We ran derived from a Pourbaix diagram (r2SCAN+U, with tabulated energies of ions and oxides) on monoclinic HfMnO4 (P2/c, monoclinic) and found that its largest driving force per Mn atom to decompose in water at pH 0 from 1.23 to 1.8 V is 1.01 eV.